First-principles data

In experiments on unstrained O2Sn (P42/mnm), the volume is 11.92 Å³/atom (diffraction). PBEsol gives rutile O2Sn [P4_2/mnm, No. 136] (+2% biaxial strain in the (001) plane) a volume of 12.4 Å³/atom.

PET-OMAD-S (machine-learned potential) predicts that GeSn5 [P3m1, No. 156] (-1.5% uniaxial strain along [0001]) has a volume of 32.5 Å³/atom.

In experiments on C (Fd-3m), the volume is 5.67 Å³/atom (323 K, diffraction). rev-vdW-DF2 gives C [Fd-3m, No. 227] a volume of 5.7 Å³/atom.

rigid-ion Morse (force field) predicts that TiSi2O6 [C2] (+0.8% uniaxial strain along [010]) has a volume of 14.5 Å³/atom.

LDA+U gives pyrochlore In2Mn2O7 (no spin) a volume of 10.1 Å³/atom.

PET-OMat-S (machine-learned potential) predicts that ordered TiSi0.75Ge0.25 [C2/m, No. 12] has a volume of 15.1 Å³/atom.

PBEsol gives ordered ZnS0.75Se0.25 [Pm, No. 6] (-0.75% uniaxial strain along [001]) a volume of 19.9 Å³/atom.

PBE gives ordered Hg0.5Zn0.5Se0.5Te0.5 [R3m, No. 160] a volume of 29.9 Å³/atom.

MACE-MPA-0 (machine-learned potential) gives InAlPSb [P3m1] a volume of 27.5 Å³/atom.

MACE-MPA-0 (machine-learned potential) predicts that As3Cd4Cu [P-6m2, No. 187] (at 3 GPa) has a volume of 22.2 Å³/atom.

When Si2Ti (Fddd) at ambient pressure is measured, the volume is 14.14 Å³/atom (diffraction). MS2 gives C54 Si2Ti (at 6 GPa) a volume of 13.4 Å³/atom.

WC predicts that BaGeO3 [P2_12_12_1, No. 19] has a volume of 16.8 Å³/atom.

When MnCO3 (R-3c) is measured, the volume is 10.29 Å³/atom (295 K, diffraction). PBE predicts that rhodochrosite (MnCO3) [R-3c] (remark: not the ground state) has a volume of 10.5 Å³/atom.

PBEsol gives chalcopyrite MgN2Si (-2.4% biaxial strain in the (001) plane) a volume of 10.5 Å³/atom.

When CSi (R3m) is measured, the volume is 10.35 Å³/atom (diffraction). r2SCAN+D3(BJ) gives 4H-CSi (started as P63mc (form 1)) a volume of 10.2 Å³/atom.

BLYP predicts that As2Ga4NP [I-4, No. 82] (-1% biaxial strain in the (001) plane) has a volume of 20.5 Å³/atom.